DFT results

| crystal | symmetry | functional | remark | result | measured |
|---|---|---|---|---|---|
| hexagonal CoTiW2S6 (cobalt titanium tungsten sulfide) | P-62m, hexagonal | r2SCAN+rVV10 | - | largest atomic moment 2.33 μB; magnetisation 0.20 T; size of the spin polarisation at Fermi level 72 %; lead of parallel spins over the best other order 7 meV per magnetic atom | - |
| hexagonal Fe3ScRh2O9 (iron scandium rhodium oxide) | P63/mcm, hexagonal | r2SCAN+U | the magnetic order is undecided | largest atomic moment 3.78 μB; magnetisation 0.35 T; lead of parallel spins over the best other order -253 meV per magnetic atom | - |
| orthorhombic SrCa4Si2 (strontium calcium silicide) | Pmc21, orthorhombic | r2SCAN | - | largest atomic moment 0.13 μB; magnetisation 0.02 T; size of the spin polarisation at Fermi level 30 % | - |
| rhombohedral Zn4NiO5 (zinc nickel oxide) | R3m, rhombohedral | r2SCAN+U | - | largest atomic moment 1.66 μB; magnetisation 0.00 T; lead of parallel spins over the best other order -5 meV per magnetic atom | - |
| orthorhombic Sc5Ge2 (scandium germanide) | Pnma, orthorhombic | r2SCAN | the magnetic order is undecided | largest atomic moment 0.36 μB; magnetisation 0.00 T; size of the spin polarisation at Fermi level 0.00 %; lead of parallel spins over the best other order -1 meV per magnetic atom | - |
| CrNiSi2 | Pnnm | r2SCAN | - | largest atomic moment 2.72 μB; magnetisation 0.00 T; size of the spin polarisation at Fermi level 0.00 %; lead of parallel spins over the best other order -70 meV per magnetic atom | - |
| tetragonal V-Mn-Fe compound V4MnFe3 | P-4m2, tetragonal | r2SCAN | - | largest atomic moment 2.88 μB; magnetisation 0.82 T; size of the spin polarisation at Fermi level 31 %; lead of parallel spins over the best other order 39 meV per magnetic atom | - |
| orthorhombic GdNbSiN4 | Ama2, orthorhombic | r2SCAN+rVV10 | the magnetic order is undecided | largest atomic moment 6.90 μB; magnetisation 0.00 T; lead of parallel spins over the best other order 0.0 meV per magnetic atom | - |
| trigonal Sr5O3 (strontium oxide) | P-3, trigonal | r2SCAN | the magnetic order is undecided | largest atomic moment 0.09 μB; magnetisation 0.00 T; size of the spin polarisation at Fermi level 4 % | - |
| Al2VO4 | Imma | r2SCAN+U | - | largest atomic moment 2.13 μB; magnetisation 0.00 T; lead of parallel spins over the best other order -229 meV per magnetic atom | - |
| monoclinic LuTh3Cr8Al6C6 | Cm, monoclinic | r2SCAN | - | largest atomic moment 1.85 μB; magnetisation 0.00 T; size of the spin polarisation at Fermi level 11 %; lead of parallel spins over the best other order -129 meV per magnetic atom | - |
| orthorhombic GaRuO4 (gallium ruthenium oxide) | Cmmm, orthorhombic | r2SCAN | - | largest atomic moment 1.51 μB; magnetisation 0.00 T; lead of parallel spins over the best other order -31 meV per magnetic atom | - |
| orthorhombic SrFeN (strontium iron nitride) | Cmcm, orthorhombic | r2SCAN | - | largest atomic moment 2.34 μB; magnetisation 0.00 T; lead of parallel spins over the best other order -62 meV per magnetic atom | - |
| CuFeO2 | I213 | HSE06 | - | largest atomic moment 3.77 μB; magnetisation 0.00 T; lead of parallel spins over the best other order -162 meV per magnetic atom | CuFeO2 (delafosite, R-3m): ordered moment 4.4 μB (for Fe); CuFeO2 (delafossite, rhombohedral, R-3m): saturation moment per atom 1.25 μB (powder, in a saturating field, 8 K, pulsed-field magnetization) |
| tetragonal U-Co-Ni compound U4Co3Ni | P-4m2, tetragonal | r2SCAN | - | largest atomic moment 1.25 μB; magnetisation 0.48 T; size of the spin polarisation at Fermi level 83 % | - |
| monoclinic Mg2Ti2Se5 (magnesium titanium selenide) | C2/c, monoclinic | r2SCAN+rVV10 | - | largest atomic moment 0.67 μB; magnetisation 0.00 T; lead of parallel spins over the best other order -9 meV per magnetic atom | - |
| LaTaCuSi | C2/m | r2SCAN | the magnetic order is undecided | largest atomic moment 0.05 μB; magnetisation 0.01 T; size of the spin polarisation at Fermi level 3 % | - |
| orthorhombic MgFeVO4 (magnesium iron vanadium oxide) | Imma, orthorhombic | r2SCAN+U | - | largest atomic moment 3.76 μB; magnetisation 0.48 T; lead of parallel spins over the best other order -138 meV per magnetic atom | - |
| HfZr2C | Cm | r2SCAN | the magnetic order is undecided | largest atomic moment 0.06 μB; magnetisation 0.00 T; size of the spin polarisation at Fermi level 1 %; lead of parallel spins over the best other order 2 meV per magnetic atom | - |
| orthorhombic Ba2CuSe3 (barium copper selenide) | Pnma, orthorhombic | r2SCAN | the magnetic order is undecided | largest atomic moment 0.19 μB; magnetisation 0.00 T; size of the spin polarisation at Fermi level 0.00 %; lead of parallel spins over the best other order -5 meV per magnetic atom | - |
| orthorhombic Ba3RhAs3 (barium rhodium arsenide) | Cmme, orthorhombic | r2SCAN | the magnetic order is undecided | largest atomic moment 0.17 μB; magnetisation 0.02 T; size of the spin polarisation at Fermi level 27 % | - |
| monoclinic Ta-V-Bi compound Ta2VBi | Pm, monoclinic | r2SCAN+rVV10 | the magnetic order is undecided | largest atomic moment 0.21 μB; magnetisation 0.00 T; size of the spin polarisation at Fermi level 1 %; lead of parallel spins over the best other order 1 meV per magnetic atom | - |
| rhombohedral Sc-Re compound Sc2Re | R-3m, rhombohedral | r2SCAN | the magnetic order is undecided | largest atomic moment 0.57 μB; magnetisation 0.00 T; size of the spin polarisation at Fermi level 0.00 %; lead of parallel spins over the best other order -1 meV per magnetic atom | - |
| Ni3GeS5 | Pmn21 | r2SCAN+rVV10 | - | largest atomic moment 1.37 μB; magnetisation 0.00 T; size of the spin polarisation at Fermi level 0.00 % | - |
| monoclinic Ti2OsO6 (titanium osmium oxide) | P21/c, monoclinic | r2SCAN+U | - | largest atomic moment 0.78 μB; magnetisation 0.00 T; lead of parallel spins over the best other order -153 meV per magnetic atom | - |
| orthorhombic In2MoO5 (indium molybdenum oxide) | Pnma, orthorhombic | r2SCAN+U | - | largest atomic moment 0.97 μB; magnetisation 0.00 T; lead of parallel spins over the best other order -78 meV per magnetic atom | - |
| FeO | I41/acd | r2SCAN+U | - | largest atomic moment 3.38 μB; magnetisation 0.00 T; lead of parallel spins over the best other order -74 meV per magnetic atom | FeO (Fm-3m): ordered moment 4.03 μB (for Fe, for the composition Fe₀.₉₉O, at 8 K, by neutron diffraction, on a powder) |
| tetragonal Mn2AlGe2 (manganese aluminum germanide) | P4/nmm, tetragonal | r2SCAN | - | largest atomic moment 3.52 μB; magnetisation 0.00 T; size of the spin polarisation at Fermi level 0.00 %; lead of parallel spins over the best other order -69 meV per magnetic atom | - |
| hexagonal YCo4Si (yttrium cobalt silicide) | P-6m2, hexagonal | r2SCAN | - | largest atomic moment 1.85 μB; magnetisation 0.79 T; size of the spin polarisation at Fermi level 34 %; lead of parallel spins over the best other order 59.2 meV per magnetic atom | YCo4Si (alloy, P6/mmm): saturation moment per atom 0.4491 μB (5 K, SQUID saturation magnetisation); YCo4Si (hexagonal CaCu5-type, P6/mmm): ordered moment 0.56 μB (for Co, 5 K, powder neutron diffraction) |
| trigonal Cr2Mn3H5 (chromium manganese hydride) | P-3m1, trigonal | r2SCAN | - | largest atomic moment 2.81 μB; magnetisation 0.00 T; size of the spin polarisation at Fermi level 0.00 % | - |
| Sr2AlO3 | Immm | r2SCAN | the magnetic order is undecided | largest atomic moment 0.07 μB; magnetisation 0.12 T; size of the spin polarisation at Fermi level 27 % | - |
| tetragonal Cu18Zn2O15 (copper zinc oxide) | I-4, tetragonal | r2SCAN+rVV10 | - | largest atomic moment 0.58 μB; magnetisation 0.00 T; lead of parallel spins over the best other order -26 meV per magnetic atom | - |